Calculated properties

DFT-r2SCAN predicts that Mg2Ni3In2 (R-3m) has a n(Ni 3d) per atom summed over filled states of 9.1, a mean energy of the filled nickel 3d states measured from the Fermi level of -1.55 eV, a n(In 5s) per atom summed over filled states of 1.2, a mean energy of the filled indium 5s states measured from the Fermi level of -5.99 eV, a n(In 5p) per atom summed over filled states of 2.5 and a mean energy of the filled indium 5p states measured from the Fermi level of -3.15 eV.
DFT-r2SCAN gives Sn₂CuZr (P4/nmm, #129) an elastic stiffness constant C11 of 161 GPa, an elastic stiffness constant C12 of 75.3 GPa, an elastic stiffness constant C13 of 74.8 GPa, an elastic stiffness constant C33 of 139 GPa, an elastic stiffness constant C44 of 46.2 GPa and an elastic stiffness constant C66 of 67.8 GPa.
r²SCAN+rVV10 gives NpCuCl₅ (C2/c, #15) a Cu magnetic moment of -0.11 μ_B and a Np magnetic moment of 2.95 μ_B.
r²SCAN+U+rVV10 gives VMoO₅ (vanadyl molybdate) (P4/n, #85) a mean Bader basin volume V_Bader of V of 7.4 Å3, a mean Bader basin volume V_Bader of Mo of 10.6 Å3 and a mean Bader basin volume V_Bader of O of 14.1 Å3.
r²SCAN+U gives MoPbF₅ (C2/c, #15) a site-averaged Mo spin moment (incl. induced contributions) of 3 μ_B.
DFT-r2SCAN predicts that Mg2ZrZn (Pmmm) has a real part of the dielectric function at 633 nm of -0.10 and an ε_2 at 633 nm of 12.
DFT-r2SCAN predicts that NbTiGe₂As₂ (P4mm, #99) has an E_form of -0.56 eV/atom.
r²SCAN+U predicts that FeMn₁₃Si₂O₂₂ (P-3m1, #164) has a total magnetic moment per atom of 1.39 Bohr magnetons per atom.
r²SCAN+SOC predicts that In₅Ba₂As₅ (Pnma, #62) has a valence-band spin splitting of 0.00 meV, a linear-in-k valence-band spin-splitting parameter of 0.00 eV Å, a conduction-band spin splitting of 0.00 meV and a conduction band spin splitting parameter α_c of 0.00 eV Å.
DFT-r2SCAN predicts that Ce2EuS2F4 (I4/mmm) has an interband imaginary permittivity ε″ at 3 eV of 1.5 and an interband imaginary permittivity ε″ at 5 eV of 2.7.
DFT-r2SCAN gives ordered RbSr₀.₅Ca₀.₅F₃ (P2₁/c, #14) an effective electron mass at 9° to the a direction of 0.53 m_0 and an effective electron mass m*_e (⊥ to that direction) of 0.52 m_0.
DFT-r2SCAN gives FeNi5 (C2/m) a volume per atom of 10.7 Å³ per atom.
DFT-r2SCAN gives the 193Ir Mössbauer parameters of Zn₂IrMg₈ (Imm2, #44) an iridium isomer shift referenced to metallic iridium of 0.57 mm/s.
DFT-r2SCAN predicts that Ga₂PdIr (P4/mmm, #123) has a 450 nm reflectance of 45 %, a 550 nm reflectance of 51 %, a 633 nm reflectance of 50 % and a 650 nm reflectance of 48 %.
DFT-r2SCAN predicts that Ca2Au2Al (C2/m) has an average QTAIM charge of Ca of 1.40 e, an average QTAIM charge of Au of -2.06 e and an average QTAIM charge of Al of 1.33 e.
DFT-r2SCAN gives Pa4VO10 (R-3m) a V_zz at the V nucleus of -4.93 ×10²¹ V/m², a (V_xx − V_yy)/V_zz at the V site of 0.09, an absolute value of the nuclear quadrupole coupling constant of vanadium of 6.20 MHz and a highest V NQR frequency of 1.33 MHz.
DFT-r2SCAN gives ordered Ba₀.₈Sr₀.₂In (P4/mmm, #123) a n(Ba 5p) per atom summed over filled states of 6.0, a mean energy of the filled barium 5p states measured from the Fermi level of -14.18 eV, a n(In 5s) per atom summed over filled states of 1.7, a mean energy of the filled indium 5s states measured from the Fermi level of -5.05 eV, a n(In 5p) per atom summed over filled states of 2.6 and a mean energy of the filled indium 5p states measured from the Fermi level of -1.14 eV.
DFT-r2SCAN predicts that VW5Ir6 (Immm) has a ħω_p (intraband, unscreened) of 6.92 eV, a smallest principal value of unscreened ħω_p of 6.40 eV, a lowest plasmon energy of 9.23 eV, an absorptance averaged over the solar spectrum in the opaque limit of 38 %, a visible light transmission (VLT) through a 10 nm film of 14 % and a spectral width of the indefinite-permittivity range of 0.00 eV.
DFT-r2SCAN predicts that AlCu₇Y₂ (P-4m2, #115) has a ħω_p (intraband, unscreened) of 5.34 eV, a smallest principal value of unscreened ħω_p of 4.07 eV, a lowest plasmon energy of 12.82 eV, a localised surface plasmon Q factor (−ε_1/ε_2) for 633 nm light of 1.3, an absorptance averaged over the solar spectrum in the opaque limit of 27 % and a visible light transmission (VLT) through a 10 nm film of 41 %.
DFT-HSE06 gives CaTl₂RbCl₅ (Immm, #71) a calculated band gap of 4.96 eV.
DFT-r2SCAN gives Al₂ZnPt₂ (P-3m1, #164) a shortest Pt–Al distance of 2.49 angstrom and a shortest Pt–Zn distance of 2.59 angstrom.
r²SCAN+rVV10 predicts that C₁₉H₁₃ClO (Pc, #7) has an average QTAIM charge of C of 0.03 e, an average QTAIM charge of H of 0.07 e, an average QTAIM charge of O of -1.20 e and an average QTAIM charge of Cl of -0.27 e.
r²SCAN+SOC predicts that HfCu₂Se₂S (C2/m, #12) has a valence-band spin splitting of 0.00 meV, a linear-in-k valence-band spin-splitting parameter of 0.00 eV Å, a conduction-band spin splitting of 0.00 meV and a conduction band spin splitting parameter α_c of 0.00 eV Å.
DFT-HSE06 gives triclinic silver dimolybdate a calculated band gap of 2.77 eV. When it is measured, the band gap is 2.63 eV (diffuse reflectance).
DFT-HSE06 predicts that NiCoS4 (P21/c) has a calculated band gap of 0.00 eV.
DFT-r2SCAN predicts that NbFeRhPt (Pmmm) has an abs. cross section per particle volume (small sphere in water, 400–700 nm) of 7.4 μm²/μm³ and an abs. cross section per particle volume (small sphere in water, 700–1350 nm) of 2.2 μm²/μm³.
DFT-r2SCAN gives AlCo₂Si (P4/mmm, #123) a wavelength at the reflectance minimum of 720 nm and a minimum reflectance of the dip of 32 %.
r²SCAN+U gives Ca2FeAlO5 (Ima2) an effective mass of electrons along the crystallographic c axis of 13 m_0 and a m_e*[010] of 30 m_0.
DFT-r2SCAN predicts that Rb3Sr2BiO6 (C2/m) has an electron density-of-states effective mass of 0.52 m_0, an effective density of states in the conduction band at room temperature of 9.5e+18 per cm³, an E_CB2 − E_CB1 of 3.24 eV, a hole mass of 4.7 m_0, a hole DOS mass m_dh of 11 m_0 and an effective density of states in the valence band at room temperature of 9.1e+20 per cm³.
r²SCAN+U gives FeScIrO6 (P-31c) an average QTAIM charge of Fe of 1.99 e, an average QTAIM charge of Sc of 2.09 e, an average QTAIM charge of Ir of 2.23 e and an average QTAIM charge of O of -1.05 e.
DFT-r2SCAN predicts that Li2TlPuO6 (R3) has a V_zz at the Tl nucleus of 0.42 ×10²¹ V/m² and a (V_xx − V_yy)/V_zz at the Tl site of 0.00.
r²SCAN+rVV10 predicts that LiSO₃F (lithium fluorosulfonate) (C2/m, #12) has an electron effective mass at 14° from the normal to the ab plane of 0.59 m_0, an effective electron mass at 14° to the a direction of 0.68 m_0 and a m_e*[010] of 0.68 m_0.